DFT results

Compound, Symmetry, Functional, Volume per atom [Å³/atom], expt.
LuNa5O16W4, #12, DFT-r2SCAN, 15, LuNa5O16W4 (I41/a): volume = 14.06 Å³/atom (diffraction)
high-temperature tetragonal niobium oxyphosphate, -, DFT-r2SCAN, 12, "NbO(PO4) (P4/n): volume = 11.97 Å³/atom (298 K, diffraction)"
CuKO, #139, DFT-HSE06, 20, volume = 19.82 Å³/atom (diffraction)
strontium metaantimonate, #155, DFT-HSE06, 13, "SrSb2O6 (P-31m): volume = 14.35 Å³/atom (294 K, diffraction)"
Ac2H, #160, r²SCAN+rVV10, 33, -
ordered Sr0.75Ca0.25Sn4, #44, DFT-r2SCAN, 29, -
LiRh2Sb, P63/mmc, DFT-r2SCAN, 16, -
BCCa, #187, DFT-PBEsol, 10, -
BeF4O4P2, #15, DFT-r2SCAN, 13, -
BrFSn, #33, r²SCAN+rVV10, 23, -
Cr2NiS2Se2, #12, r²SCAN+rVV10, 17, -
C2O2RbZr3, #166, DFT-r2SCAN, 14, -